Simulation summary

crystal & space group & system & functional & remark & result & experiment \\
\hline
monoclinic BaHg$_2$Si$_2$Se$_7$ & Pc, no. 7 & +3% equibiaxial strain in (001), other strain components zero & HSE06@PBE & - & calculated smallest direct gap 1.934 eV & - \\
tetragonal lanthanum ruthenium aluminum oxide (La$_2$RuAlO$_6$) & P4/mmm, no. 123 & - & DFT-PBE & - & density of states within about 0.2 eV of the Fermi level 0.275 states/eV per atom; spin polarisation near the Fermi level 0.79 % & - \\
Cu5FeO4 & Aea2 & - & PBE+U & - & largest spin moment on one atom 4.120 μB & - \\
trigonal NbPt$_2$SeTe$_5$ & P3m1, no. 156 & - & DFT (LDA) & doubtful: it includes the strain energy of another functional's geometry & formation energy -0.37 eV/atom & - \\
orthorhombic ordered GeS$_{0.5}$Se$_{0.5}$ & Pmn2$_1$, no. 31 & - & rev-vdW-DF2 & doubtful & lattice constant c 4.358 Å & - \\
tetragonal ordered BaZr$_{0.5}$Ti$_{0.5}$O$_3$ & P4/mmm, no. 123 & -1.5% uniaxial strain parallel to [001] & rigid-ion Morse (force field) & - & volume 13.8 Å³/atom & - \\
rhombohedral CsLaNF & R3m, no. 160 & - & PBE+D3(BJ) & - & volume 22.6 Å³/atom & - \\
B2 VFe & - & - & vdW-DF-cx & - & bulk modulus 247 GPa & bulk modulus = 176 GPa (ultrasonic pulse-echo) \\